{"formula": "μ-Nb6Co7", "sg": "R-3m", "xc": "MS2", "magnetization M [μB per atom]": 0.2}
{"formula": "Sc₃Al₂N₅", "sg": "C2/m, No. 12", "case": "uniaxial strain ε = -0.75% along [100]", "xc": "PET-OMAD-S (machine-learned potential)", "strain energy Es [meV per atom]": 0.746, "uniaxial stress σ (positive in tension) [GPa]": -3.167}
{"formula": "MoSSe", "sg": "P-6m2", "case": "-1% uniaxial strain along [0001]", "xc": "PBE+D3(BJ)", "unit-cell parameter a [Å]": 3.211, "lattice parameter c [Å]": 12.26, "ρ [g/cc]": 6.278, "mean nearest-neighbor separation [Å]": 2.463, "min. S–1NN distance [Å]": 2.413, "longest S–X distance (X = first-shell neighbor) [Å]": 2.413}
{"formula": "Nb₅FeRh₁₀C₄", "sg": "P4/m, No. 83", "xc": "DFT (PBE)", "magnetization M [μB per atom]": 0.2}
{"formula": "GaAlN₂", "sg": "R3m, No. 160", "case": "under biaxial strain of +2% in the (112̄0) plane", "xc": "DFT (PBEsol)", "strain component in the direction normal to (112̄0) [%]": -0.975}
{"formula": "Ta2W2Mo", "sg": "I4mm", "case": "+1% biaxial strain in the (001) plane", "xc": "DFT (PBE)", "volume per atom [Å³ per atom]": 17}
{"formula": "Nb5Ni4As4", "sg": "I4/m", "xc": "DFT (PBE)", "magnetization M [μB per atom]": 0.0}
{"formula": "PtGeSb₂TeSe₄", "sg": "Cm, No. 8", "xc": "revTPSS", "remark": "doubtful: it includes the strain energy of another functional's geometry", "formation energy [eV per atom]": -0.1}
{"formula": "β-Si3N4", "sg": "P63/m", "case": "-0.8% biaxial strain in the (0001) plane", "xc": "GFN1-xTB (tight binding)", "volume per atom [Å³ per atom]": 11, "measured": "unstrained Si3N4 (P63/m): volume 10.39 Å³/atom (200 K, diffraction)"}
{"formula": "TiV₂NbO₈", "sg": "C2/m, No. 12", "xc": "vdW-DF-C09", "volume per atom [Å³ per atom]": 10}
{"formula": "Be₁₂Ti", "sg": "I4/mmm, No. 139", "xc": "PET-OMAD-S (machine-learned potential)", "volume per atom [Å³ per atom]": 8}
{"formula": "Ta3Mg", "sg": "Pm-3n", "xc": "DFT (PBE)", "volume per atom [Å³ per atom]": 18}
{"formula": "Cu2WO4", "sg": "Fd-3m", "xc": "DFT (PBEsol)", "remark": "without LO-TO splitting", "highest phonon wavenumber at q = 0 (without LO–TO splitting) [cm^-1]": 775}
{"formula": "In₂GaP₃", "sg": "I4̄m2, No. 119", "case": "under biaxial strain of -3% in the (001) plane", "xc": "HSE06@PBE", "calculated minimum direct energy gap [eV]": 1.673}
{"formula": "HfNiSi", "sg": "F-43m", "case": "+2.25% uniaxial strain along [001]", "xc": "DFT (PBEsol)", "softest optical mode frequency at q = 0 (negative if unstable) [cm^-1]": 238.4}
{"formula": "ScTlS₂", "sg": "P6₃/mmc, No. 194", "case": "under biaxial strain of -1% in the (101̄0) plane", "xc": "r2SCAN meta-GGA", "strain energy Es [meV per atom]": 1.707, "average of the two in-plane principal stresses (tension taken as positive) [GPa]": -1.192}